Computed values

* In2Ga3AlAs6 (space group P3m1): DFT-PBEsol crystallographic density D_x 5.165 g/cc, average nearest-neighbor distance ⟨d_NN⟩ 2.484 Å, lattice parameter a 4.092 Å, c-axis lattice parameter 20.30 Å, mean distance d_avg of the 4 nearest atoms from the As site 2.518 Å
* ScNaInHg (space group P4/nmm, #129): DFT-PBEsol electronic DOS in a window of about ±0.2 eV centered on the Fermi energy 0.523 states/eV per atom
* ordered HgS0.5Se0.5 (space group P3m1, #156): DFT-PBEsol crystallographic density D_x 7.802 g/cc, average nearest-neighbor distance ⟨d_NN⟩ 2.590 Å, lattice parameter a 4.253 Å, c-axis lattice parameter 13.92 Å, mean distance d_avg of the 4 nearest atoms from the Hg site 2.607 Å
* Hg2TeS (space group R-3m): DFT-PBEsol electronic DOS in a window of about ±0.2 eV centered on the Fermi energy 0.562 states/eV per atom, Fermi velocity averaged over the Fermi surface 5.514 10⁵ m/s
* WMoS2Se2 (space group P3m1, #156), -2% biaxial strain parallel to (0001): HSE06@PBE computed minimum vertical band gap 1.940 eV [measured: WMoS2Se2 (alloy, P63/mmc): optical gap = 1.74 eV (nanostructure, UV-Vis absorbance)]
* YAgGe (space group P-62m, #189), -3% [11-20] uniaxial strain: PET-OMat-S (machine-learned potential) volume 20.7 Å3/atom
* Cu3In2GaO6 (space group C2/m, #12): DFT-PBEsol mean distance d_avg of the 6 nearest atoms from the Ga site 2.027 Å
* NaCu3Ru2S6 (space group C2/m, #12): AM05 (remark: doubtful: it includes the strain energy of another functional's geometry) formation energy from the elements -0.21 eV atom⁻¹